DFT results

When unstrained Si3N4 (P31c) is measured, the optical gap is 5.6 eV (powder, diffuse reflectance edge). DFT (PBE) predicts that α-Si3N4 in P31c (-2.4% biaxial strain in the (0001) plane, other dimensions held) has a calculated minimum direct band gap of 4.992 eV.
Experiment gives CdAl2S4 (I-4) a band gap of 4.2 eV (tetragonal, approximate). HSE06@PBE gives CdAl2S4 in I-4 a calculated minimum direct band gap of 4.147 eV.
BLYP gives LiCa3MgB3N6 in R-3m (+1.2% biaxial strain in the (0001) plane) a calculated minimum direct band gap of 2.555 eV.
HSE06@PBE predicts that In2Al2S5O in C2 (+1% uniaxial strain along [100]) has a calculated minimum direct band gap of 1.683 eV.